tetragonal Au₅InF₈ (space group #119) / SevenNet-0 (machine-learned potential) / volume: 15 Å³ per atom
orthorhombic Al₃P₂As (space group #31) / PET-OMAD-S (machine-learned potential) / volume: 21 Å³ per atom
monoclinic ZrTiSe₄ (space group #10) / r²SCAN+rVV10 / volume: 24 Å³ per atom [expt.: volume = 23.13 Å³/atom (diffraction)]
LaSc2Ni (space group P4/mmm) / BEEF-vdW / volume: 23 Å³ per atom
roquesite (copper indium sulfide), +1.5% (001) biaxial strain / r²SCAN / volume: 21 Å³ per atom [expt.: unstrained CuInS2 (I-42d): volume = 21.04 Å³/atom (diffraction)]
hexagonal Cs₄Na₂PAs (space group #187) / GGA-PBEsol / volume: 38 Å³ per atom
orthorhombic CaMg₂Te₃ (space group #71) / HSE / volume: 28 Å³ per atom
trigonal Pt₂SSe₂Te (space group #156) / rVV10 / volume: 22 Å³ per atom
tetragonal Mg₂IrPtCu₄ (space group #139) / r²SCAN / volume: 13 Å³ per atom
ScGaAl2N4 (space group Cmmm), +2% biaxial strain in the (100) plane / PET-OMat-S (machine-learned potential) / volume: 10 Å³ per atom
CdPbS2 (space group P4/mmm) / DFT-LDA / volume: 22 Å³ per atom
scheelite lanthanum niobate / r²SCAN+rVV10 / volume: 14 Å³ per atom [expt.: LaNbO4 (C2/c): volume = 13.85 Å³/atom (diffraction)]
Pd5Sn (space group R32) / SCAN+rVV10 / volume: 15 Å³ per atom
ZrV2O (space group Cmmm) / r²SCAN (remark: doubtful) / volume: 13 Å³ per atom
LaGaOTe2 (space group Pca21) / r²SCAN / volume: 26 Å³ per atom
VPtGe (space group P21/m), +3% biaxial strain in the (100) plane / HSE / volume: 15 Å³ per atom
tetragonal Ti₂W (space group #139), +3% (001) biaxial strain / vdW-DF2 / volume: 18 Å³ per atom
monoclinic AlBP₂ (space group #8) / DFT-LDA / volume: 15 Å³ per atom
dreyerite (bismuth vanadate), -0.8% (001) biaxial strain / GGA-PBEsol / volume: 14 Å³ per atom [expt.: unstrained BiVO4 (I41/amd): volume = 14.63 Å³/atom (diffraction)]
hexagonal TaZr₃C₂N₂ (space group #187) / r²SCAN / volume: 12 Å³ per atom
rhombohedral V₂IrC (space group #166) / DFT-LDA / volume: 11 Å³ per atom
monoclinic GaSc₂Al₂N₅ (space group #5) / HSE / volume: 12 Å³ per atom
TiNb3B4 (space group Cm) / r²SCAN+SOC / volume: 11 Å³ per atom
cubic VPt₃ (space group #221) / GGA-PBEsol / volume: 14 Å³ per atom [expt.: volume = 14.49 Å³/atom (diffraction)]
tetragonal KGaSe₂ (space group #122) / DFT-LDA / volume: 27 Å³ per atom
cubic cesium cadmium chloride, +3% (001) biaxial strain / GGA-PBEsol / volume: 29 Å³ per atom [expt.: unstrained CsCdCl3 (Pm-3m): volume = 28.12 Å³/atom (diffraction)]
tetragonal FeCd₂Ag (space group #123), +1% (001) biaxial strain / r²SCAN / volume: 18 Å³ per atom
orthorhombic KLiTe (space group #62) / GGA-PBEsol / volume: 28 Å³ per atom [expt.: KLiTe (P4/nmm): volume = 30.12 Å³/atom (diffraction)]
tetragonal TiZn₂Ga (space group #123) / PET-OMat-S (machine-learned potential) / volume: 15 Å³ per atom
orthorhombic SrPdNi (space group #74) / GGA-PBEsol / volume: 18 Å³ per atom
rhombohedral Cd₄SSeTe₂ (space group #160), 3 GPa / SevenNet-l3i5 (machine-learned potential) / volume: 24 Å³ per atom
monoclinic Y₂H₂SOSe₂ (space group #6) / MACE-MPA-0 (machine-learned potential) / volume: 19 Å³ per atom